Simulation summary

crystal & space group & functional & result & observed \\
\hline
Ba3Au2In & P4/mmm & r2SCAN meta-GGA & interband ε2 (3 eV) 3.3; interband ε2 (5 eV) 4.8 & - \\
rhombohedral B2Ba3Ni7 & R-3m, no. 166 & r2SCAN meta-GGA & mean Bader basin volume (Ba) 21.9 Å³; mean Bader basin volume (Ni) 14.9 Å³; mean Bader basin volume (B) 8.6 Å³ & - \\
cubic cesium bismuthide & Fm-3m, no. 225 & r²SCAN+rVV10 & distance to the next valence band 0.00 eV & - \\
cubic GaPt7 & Fm-3m, no. 225 & r2SCAN meta-GGA & states at the Fermi level 1.25 per eV per atom & - \\
triclinic Cu3ISe & P1, no. 1 & r²SCAN+rVV10 & nearest neighbours (Cu–Se) 2.37 Å; nearest neighbours (Cu–Cu) 2.43 Å; nearest neighbours (Cu–I) 2.56 Å & - \\
Ba3Rh2Sn2 & Pbcm & r2SCAN meta-GGA & electrons per atom (filled shells, Ba 5p) 6.0; band centre from the Fermi level (filled shells, Ba 5p) -13.68 eV; electrons per atom (filled shells, Rh 4d) 8.7; band centre from the Fermi level (filled shells, Rh 4d) -1.70 eV; electrons per atom (filled shells, Sn 5s) 1.6; band centre from the Fermi level (filled shells, Sn 5s) -7.09 eV & - \\
monoclinic magnesium molybdate & P2/c, no. 13 & r2SCAN meta-GGA & computed band gap 2.75 eV & MgMoO4 (C2/m): band gap = 4.97 eV (single crystal, optical absorption edge) \\
rhombohedral Ba2O6TeTi & R3, no. 146 & r2SCAN meta-GGA & electrons per atom (filled shells, Te 5p) 1.8; band centre from the valence band top (filled shells, Te 5p) -5.70 eV; electrons per atom (filled shells, O 2p) 5.1; band centre from the valence band top (filled shells, O 2p) -3.20 eV & - \\